{"formula": "Fe6Co6PtNi", "sg": "P4mm", "xc": "PET-OMat-S (machine-learned potential)", "remark": "without LO-TO splitting", "top zone-centre optical mode [cm-1]": 277}
{"formula": "Fe2NiPt", "sg": "No. 65", "xc": "DFT-PBE", "remark": "without LO-TO splitting", "top zone-centre optical mode [cm-1]": 273}
{"formula": "MoP", "sg": "No. 109", "xc": "DFT-PBEsol", "remark": "without LO-TO splitting", "top zone-centre optical mode [cm-1]": 438, "lab value": "MoP (P-6m2): highest zone-centre phonon = 409 cm⁻¹ (single crystal, Raman at room temperature)"}
{"formula": "FRb", "sg": "No. 225", "case": "+1% uniaxial strain along [110]", "xc": "DFT (LDA)", "remark": "without LO-TO splitting", "top zone-centre optical mode [cm-1]": 175, "lab value": "unstrained FRb (Fm-3m): highest zone-centre phonon = 156 cm⁻¹ (far-infrared reflection)"}
{"formula": "Ag3Ru7", "sg": "No. 187", "xc": "SevenNet-0 (machine-learned potential)", "remark": "without LO-TO splitting", "top zone-centre optical mode [cm-1]": 250}
{"formula": "CsI", "sg": "No. 225", "case": "+1.5% biaxial strain in the (001) plane", "xc": "DFT (r2SCAN)", "remark": "without LO-TO splitting", "top zone-centre optical mode [cm-1]": 65, "lab value": "unstrained CsI (Pm-3m): highest zone-centre phonon = 63.71 cm⁻¹ (measured phonon dispersion)"}
{"formula": "La2O7Si2", "sg": "No. 227", "case": "-0.8% uniaxial strain along [001]", "xc": "r2SCAN+rVV10", "remark": "without LO-TO splitting", "top zone-centre optical mode [cm-1]": 685}
{"formula": "Pb3Ge2Si", "sg": "P3m1", "xc": "MACE-MPA-0 (machine-learned potential)", "remark": "without LO-TO splitting", "top zone-centre optical mode [cm-1]": 252}
{"formula": "GaInN2", "sg": "No. 115", "xc": "PET-OMat-S (machine-learned potential)", "remark": "without LO-TO splitting", "top zone-centre optical mode [cm-1]": 589}
{"formula": "S2W", "case": "sheet, +2% uniaxial strain in its plane, at right angles to a shortest lattice vector", "xc": "MACE-MPA-0+D3(BJ) (machine-learned potential)", "remark": "without LO-TO splitting", "top zone-centre optical mode [cm-1]": 423}
{"formula": "Li2CuSb", "sg": "F-43m", "case": "+2% biaxial strain in the (001) plane", "xc": "WC", "remark": "without LO-TO splitting", "top zone-centre optical mode [cm-1]": 370}
{"formula": "tetragonal rutile O2Sn", "xc": "DFT (LDA)", "remark": "without LO-TO splitting", "top zone-centre optical mode [cm-1]": 755, "lab value": "highest zone-centre phonon = 773 cm⁻¹ (rutile (cassiterite), Raman)"}
{"formula": "In8S3Se5", "sg": "No. 156", "xc": "MACE-MPA-0+D3(BJ) (machine-learned potential)", "remark": "without LO-TO splitting", "top zone-centre optical mode [cm-1]": 272}
{"formula": "Cd3SSeTe", "sg": "No. 156", "case": "+3% biaxial strain in the (0001) plane, other dimensions held", "xc": "Stillinger-Weber (force field)", "remark": "without LO-TO splitting", "top zone-centre optical mode [cm-1]": 331}
{"formula": "ClScTe", "case": "sheet, +3.6% uniaxial strain in its plane, at right angles to a shortest lattice vector", "xc": "DFT (r2SCAN)", "remark": "without LO-TO splitting", "top zone-centre optical mode [cm-1]": 452}
{"formula": "Ge2Si3Sn", "sg": "No. 156", "xc": "DFT-PBEsol", "remark": "without LO-TO splitting", "top zone-centre optical mode [cm-1]": 443}